First-principles data

compound  space group  system  theory  remark  result  observed
La7Co3  P6_3mc  -  DFT-r2SCAN  -  formation energy 0.0 eV per atom  -
InGaPSb  R3m  +1.5% uniaxial strain along [0001]  DFT-PBEsol  -  calculated band gap 0.0 eV  -
WC-type MoP  -  at 10 gigapascals  DFT (LDA)  -  density of states within about 0.2 eV of the Fermi level 0.345 states/eV per atom; mean Fermi velocity 6.857 10⁵ m/s  -
CaSc2Si2O8  P-3c1  -  DFT-PBE  -  volume 15 Å³ per atom  -
W3S5Te  -  two-dimensional (2D) nanosheet, under an in-plane biaxial strain of +0.75%  DFT-PBEsol  -  mean distance to the nearest neighbour 2.434 Å; height between the outermost atoms 3.536 Å; shortest distance from W to its first shell of neighbours 2.392 Å; longest distance from W to its first shell of neighbours 2.709 Å  -
Ta3NbN4  C2  +2.25% [010]/[100] shear strain  DFT-r2SCAN  doubtful  mean electron effective mass 0.54 electron masses  -
YSc2In2N5  Immm  -  DFT-PBE  without LO-TO splitting  highest zone-center phonon frequency 572 cm⁻¹  -
hexagonal GaN  -  -  DFT-PBE  -  volume 12 Å³ per atom  volume = 11.52 Å³/atom (diffraction)